Simulation summary

Task: estimate the GW (G₀W₀@PBE) result for HgCl2 (corrosive sublimate) [Pnma, no. 62] (biaxial ε∥ = +3%, (100) plane).
Answer: calculated Eg^dir 5.330 eV
In the lab, unstrained HgCl2 (Pnma) shows a band gap of 4.4 eV.

Task: estimate the AM05 result for SrZrSbPO8 [Cm, no. 8] (remark: doubtful).
Answer: direction-averaged hole mass mh (harmonic mean) 4.470 m₀

Q: What does AM05 give for Ru4CoPtAl6 [P4/mmm, no. 123] (biaxial ε∥ = +1%, (001) plane)?
A: The calculated bandgap is 0.00 eV.

Task: estimate the SevenNet-l3i5 (machine-learned potential) result for FeIr3 [I4/mmm].
Answer: formation enthalpy -0.02 eV/atom

Task: estimate the hybrid DFT (HSE06) result for Y3Tl [Pm-3m, no. 221] (biaxial ε∥ = -0.75%, (111) plane) (remark: without LO-TO splitting).
Answer: highest optical phonon frequency at Γ 173 cm-1

Q: What does DFT (r2SCAN) give for LuRh2Ni [P4/mmm, no. 123]?
A: The near-Fermi-level density of states (DOS, window half-width ≈ 0.2 eV) is 1.119 states/eV per atom and the mean Fermi velocity ⟨vF⟩ is 3.306 10⁵ m/s.

Q: What does DFT-LDA give for UNiSb [P63/mmc]?
A: The formation enthalpy is -0.18 eV/atom.

Q: What does DFT (r2SCAN) give for LaCdIn5 [P4/mmm, no. 123]?
A: The ρ_calc is 7.210 g cm⁻³, the mean nearest-neighbour distance is 3.070 Å, the length of lattice vector a is 4.993 Å, the c-axis lattice parameter is 7.626 Å and the average distance from the Cd site to its 8 nearest neighbors is 2.963 Å.

Q: What does DFT (PBEsol) give for NaPb2F5 [I4/mmm, no. 139]?
A: The calculated bandgap is 4.01 eV.

Q: What does HISS give for NbPt2 [Immm, no. 71]?
A: The volume is 15.5 A^3/atom.
In the lab, NbPt2 (Immm) shows a volume of 15.60 Å³/atom (diffraction).

Q: What does DFT-LDA give for Zn6S5Te [C2, no. 5]?
A: The direction-averaged hole mass mh (harmonic mean) is 0.311 m₀.

Q: What does r2SCAN+rVV10 give for BaGe4O9 [P321] (-1.6% biaxial strain in the (11-20) plane)?
A: The volume is 12.9 A^3/atom.
In the lab, unstrained BaGe4O9 (P3) shows a volume of 13.17 Å³/atom (diffraction).